Computed values

GGA-PBEsol predicts that Zr4LiAlC2 in #187 (remark: doubtful: it includes the strain energy of another functional's geometry) has an E_f of -0.55 eV atom⁻¹.
mBJ predicts that ordered HfSn0.5Si0.5O4 in #35 (biaxially strained by -1.5% in the (010) plane) has an effective mass of electrons of 0.58 m0.
PBE+U predicts that Rb2Fe2As2O7 in #44 has a magnetic moment per atom of 0.00 μ_B/atom.
GGA-PBE predicts that a 2D form of BiSb5Te9 (uniaxial Δa/a0 = +2%, with a the shortest lattice vector) has an a-axis lattice constant of 4.416 Å, a lattice parameter b of 22.43 Å, an average nearest-neighbor distance of 3.053 Å, a vertical distance between the top and bottom atoms of 7.436 Å, a smallest first-neighbour distance of tellurium of 2.991 Å and a maximum first-shell bond length around tellurium of 3.262 Å.
GGA-PBEsol gives MgHgZn2O4 in Ima2 an E_f of -1.42 eV atom⁻¹.
As measured, unstrained TlSe (I4/mcm) has a volume of 28.02 Å³/atom (diffraction). GGA-PBE predicts that thallium monoselenide in #194 (biaxially strained by -0.5% in the (0001) plane) has a mean atomic volume of 33.9 Å³/atom.
GGA-PBEsol predicts that Mg3P2 in P-3m1 (-0.5% biaxial strain in the (0001) plane) has an ε(0) of 20.6.
LAK predicts that Cs2AgSbI6 in Fm-3m has an orientationally averaged effective hole mass (harmonic average) of 0.339 m0.